DFT results

Within r2SCAN, for the best-conducting or the mean polarisation, Pd$_2$MgLi$_3$Si$_2$ (space group No. 160) is found to have an energy of the lowest plasmon for the best-conducting or the mean polarisation of 2.62 eV.
Within phonons alone in r2SCAN, at 300 K, ThNaH$_4$ (space group No. 123) is found to have a mean free path of electrons at 300 K in r2SCAN of 7.2 nm.
Within DFT-HSE06, InCuSr$_2$O$_3$S (space group No. 129) is found to have a theoretical least direct gap of 2.01 eV. As measured, InCuSr2O3S (P4/nmm) has a band gap of 2.29 eV (powder, diffuse reflectance).
Cu4TiTe4 (space group P-43m) (temperature: 300) was studied in DFT-r2SCAN, where its lattice thermal conductivity along c at 300 K by the Boltzmann equation in r2SCAN equals 5.01 W/(m K).